First-principles data

- Ga2AlPAs2 [C2], +1.5% biaxial strain in the (001) plane: MACE-MPA-0 (machine-learned potential) atomic volume 22.9 Å^3/atom
- wurtzite GaN [P63mc]: PET-OMAD-S (machine-learned potential) atomic volume 11.4 Å^3/atom; vs experiment: volume = 11.52 Å³/atom (diffraction)
- one-dimensional long-period superstructure PdCu$_3$ [P4/mmm, no. 123], at p = 1.5 GPa: PET-OMat-S (machine-learned potential) atomic volume 12.6 Å^3/atom; vs experiment: PdCu3 (P4mm) at ambient pressure: volume = 12.61 Å³/atom (diffraction)
- ordered Cd$_{0.5}$Zn$_{0.5}$Te [Cm, no. 8], ε$_{biax}$ = -3% in the (001) plane: PBEsol atomic volume 30.0 Å^3/atom
- ordered Sc$_2$Se$_{1.5}$Te$_{1.5}$ [P2/m, no. 10]: LDA atomic volume 25.4 Å^3/atom
- B3 ZnO: PBEsol atomic volume 11.8 Å^3/atom; vs experiment: ZnO (P63mc): volume = 11.90 Å³/atom (293 K, diffraction)
- ordered Na$_{0.5}$Li$_{0.5}$BiO$_3$ [R3, no. 146]: MACE-MPA-0 (machine-learned potential) atomic volume 13.1 Å^3/atom
- BiRu$_2$AsO$_6$ [R3, no. 146], at p = 3 GPa: PBEsol atomic volume 11.3 Å^3/atom
- PbSi$_4$C$_4$Sn [P3m1, no. 156]: PBE atomic volume 15.1 Å^3/atom
- TlSe [P6$_3$/mmc, no. 194], starting prototype: wurtzite: LDA atomic volume 30.8 Å^3/atom; vs experiment: TlSe (I4/mcm): volume = 28.02 Å³/atom (diffraction)
- PtSn [Pm$\bar{3}$m, no. 221]: SevenNet-l3i5 (machine-learned potential) atomic volume 19.3 Å^3/atom; vs experiment: PtSn (P63/mmc): volume = 19.81 Å³/atom (diffraction)
- ordered Mg$_{0.5}$Zn$_{0.5}$O [P4/mmm, no. 123], ε$_{biax}$ = +3% in the (001) plane: PBEsol atomic volume 9.9 Å^3/atom
- W$_2$IrPt [Pmm2, no. 25]: TPSS atomic volume 15.0 Å^3/atom
- γ-TiH [P42/mmc]: TPSS atomic volume 9.8 Å^3/atom
- Li2NaGa2 [I4/mmm]: RPBE atomic volume 22.8 Å^3/atom
- ordered In$_{0.5}$Ga$_{0.5}$Te [I222, no. 23], ε$_{biax}$ = +1.6% in the (001) plane: PBE+rVV10L atomic volume 30.4 Å^3/atom
- orthorhombic perovskite BaTiO$_3$: PBE atomic volume 13.5 Å^3/atom; vs experiment: volume = 12.87 Å³/atom (diffraction)
- MgSc$_2$SnO$_6$ [Imm2, no. 44]: rigid-ion Morse (force field) atomic volume 12.0 Å^3/atom
- bcc Cr: r2SCAN atomic volume 11.2 Å^3/atom; vs experiment: volume = 11.99 Å³/atom (diffraction)
- WVC$_2$ [Pmm2, no. 25], ε$_{biax}$ = -2.25% in the (100) plane: PBE atomic volume 9.6 Å^3/atom
- ZrScInC [P$\bar{6}$m2, no. 187], ε$_{biax}$ = -3% in the (10$\bar{1}$0) plane: PET-MAD-S 1.6 (machine-learned potential) atomic volume 17.6 Å^3/atom
- PtNi5 [Cmmm], -2% uniaxial strain along [001]: MACE-MPA-0 (machine-learned potential) atomic volume 11.7 Å^3/atom
- SnHgSeTe [Pmm2, no. 25], uniaxially strained by +1.5% along [010]: PBE+SOC atomic volume 30.0 Å^3/atom
- face-centered cubic Pd: PBE atomic volume 15.3 Å^3/atom; vs experiment: volume = 14.75 Å³/atom (diffraction)